Calculated properties

HfTiS2Se2 [P-3m1]
functional: PBE+D3(BJ)
unit-cell edge length a: 3.539 Å
unit-cell edge length c: 11.58 Å

InSbNi2O6 [R3, no. 146]
functional: DFT (PBEsol)
unit-cell edge length a: 5.204 Å
unit-cell edge length c: 13.98 Å
experiment: a = 5.217, c = 14.017 Å (trigonal corundum-related Ni3TeO6 type, 295 K, hexagonal setting, X-ray powder diffraction)

BAlP2 [P3m1], Mg substituting for Al, 1 in 9
functional: DFT (PBE)
unit-cell edge length a: 3.500 Å
unit-cell edge length c: 6.086 Å
mean dopant-site bond length (CN = 4): 2.394 Å
volumetric strain based on volume per atom: -0.014 %

HfSnS3Se [P3m1, no. 156], As_S center (site 2 of 3), 1-in-12 replacement
functional: r2SCAN+D3(BJ)
unit-cell edge length a: 3.679 Å
unit-cell edge length c: 11.84 Å
mean dopant-site bond length (CN = 3): 2.640 Å
volumetric strain based on volume per atom: -0.604 %

CaCrF4 [I4/mcm, no. 140]
functional: DFT (r2SCAN)
unit-cell edge length a: 5.427 Å
unit-cell edge length c: 10.60 Å
experiment: a = 5.45, c = 10.62 Å (KBrF4 type)

Ge2N2O [Cmc21]
functional: DFT (PBE)
unit-cell edge length a: 9.459 Å
b lattice parameter: 5.849 Å
unit-cell edge length c: 5.193 Å
density: 4.375 g/cm^3
average nearest-neighbor distance: 1.817 Å
shortest interatomic distance d_min: 1.794 Å
experiment: a = 9.312, b = 5.755, c = 5.105 Å (diffraction, on the paper's own axes)

MoAlSi [P3212, no. 153], Zn_Al center, 1-in-9 replacement
functional: DFT (PBEsol)
unit-cell edge length a: 4.719 Å
unit-cell edge length c: 6.562 Å
mean dopant-site bond length (CN = 10): 2.662 Å
volumetric strain based on volume per atom: -0.096 %

Mo3ReS8 [Pmm2]
functional: PBE+D3(BJ)
unit-cell edge length a: 3.132 Å
b lattice parameter: 12.04 Å
unit-cell edge length c: 5.449 Å